Calculated properties

- GeV3 in Cmcm: DFT (PBEsol) average volume per atom 13 Å³ per atom [measured: GeV3 (Pm-3n): volume 13.69 Å³/atom (diffraction)]